Simulation summary

CsMgTlCl6 (P312), S substituting for Cl, 1 in 18 by HISS (remark: doubtful) => calculated widest DOS gap near the Fermi level EF 2.878 eV
SrSnS2 (P21/m, #11), (010) surface plane, 10.4 Å thick layer by DFT-PBEsol => ionisation energy 3.8 eV
Ra2CaWO6 (Fm-3m, #225), (110) surface plane, 9.0 Å thick layer by PET-MAD-S 1.6 (machine-learned potential) => specific surface energy 1.1 J/m^2
CoPtF6 (P-31c, #163) by DFT-r2SCAN => calculated widest DOS gap near the Fermi level EF 1.178 eV, calculated HOMO-LUMO energy gap ΔEHL 1.178 eV
In4Ga3P3As4 (Cm, #8), neutral phosphorus antisite on the gallium site (site 1 of 3), 42-site supercell by DFT-r2SCAN => calculated HOMO-LUMO energy gap ΔEHL 0.120 eV
TiVAl2, film, in (100) orientation,, ~8 Å thick ({110} of the parent tetragonal lattice) by DFT (LDA) => work function φ 4.4 eV
MnFe2Si (Fm-3m, #225) by vdW-DF-cx => D(E) averaged from about 0.4 eV below to about 0.4 eV above EF 0.825 states/eV per atom, spin polarization ratio near the Fermi energy 84.71 %, highest spin moment of any atom 2.418 μ_B
MgHgS2 (Pna21), (010) surface, 4.1 Å film by DFT-r2SCAN => specific surface energy 0.4 J/m^2
Sc2Pd4ZnIn (R-3m, #166), substitutional tantalum impurity at the scandium site, substitution level 1/8 by WC (remark: doubtful: it includes the strain energy of another functional's geometry) => substitution energy E_sub 1.9 eV
InGa2Al2P5 (Cm), (010) surface, 3.9 Å film by HISS => calculated E_gap 3.0 eV
Pb4O2SBr2 (C2/m, #12) by DFT-PBEsol => electron effective mass 0.25 mₑ
Sc3Ag3TeSe5 (P31m) by DFT-PBEsol => electron effective mass 0.44 mₑ
ScPd14Ag (P4/mmm, #123), neutral missing palladium atom (site 5 of 5), 32 atoms per supercell, pure elements as reference by r2SCAN+D3(BJ) => formation enthalpy 1.5 eV
Mg2CuAl (P4mm, #99), substitutional calcium impurity at the magnesium site (next to 1 Al, 4 Cu and 8 Mg), substitution level 1/16 by DFT-r2SCAN => D(E) averaged from about 0.4 eV below to about 0.4 eV above EF 0.325 states/eV per atom
Ag4Cu8O15F (P1, #1) by DFT-PBEsol => D(E) averaged from about 0.4 eV below to about 0.4 eV above EF 0.466 states/eV per atom
Pb4CdSTe4 (C2/m), neutral Pb vacancy (next to 6 Te), 30-atom cell by TASK (remark: doubtful: the moment doesn't fit the electron count, so bands are partly filled on this k-mesh) => total magnetic moment per cell 1.523 μ_B, highest spin moment of any atom 0.081 μ_B
Ca2RhPt3Si4 (P-4m2, #115), neutral missing platinum atom (4-fold site), 40 atoms per supercell, pure elements as reference by r2SCAN+SOC (remark: doubtful: it includes the strain energy of another functional's geometry) => formation enthalpy 3.0 eV
Sc3In2Te6 (C2/m, #12) by DFT-PBEsol => V/N 30 A^3/atom
lithium iron phosphate (Cmcm, #63) by PBEsol+SOC => highest spin moment of any atom 3.605 μ_B, maximum absolute local orbital moment 0.144 μ_B [lab value: LiFePO4 (Pnma): ordered moment 4.09 μB (for Fe)]
PdCuAsO (P4/nmm, #129) by DFT (LDA) => D(E) averaged from about 0.2 eV below to about 0.2 eV above EF 0.523 states/eV per atom
TaNb2Ag6 (R-3m, #166) by DFT-HSE06 => V/N 17 A^3/atom
CoPt2Ni3 (P-3m1, #164), (10-10) surface plane, 6.8 Å thick layer by DFT-PBEsol => D(E) averaged from about 0.2 eV below to about 0.2 eV above EF 1.470 states/eV per atom, spin polarization ratio near the Fermi energy -66.67 %, highest spin moment of any atom 1.994 μ_B
La2AgF8 (C2/m, #12) by DFT-r2SCAN => V/N 17 A^3/atom
MoFeRh14 (P4/mmm), neutral Rh vacancy (site 1 of 5), 32-atom cell, from the pure elements by DFT-r2SCAN => formation enthalpy 1.8 eV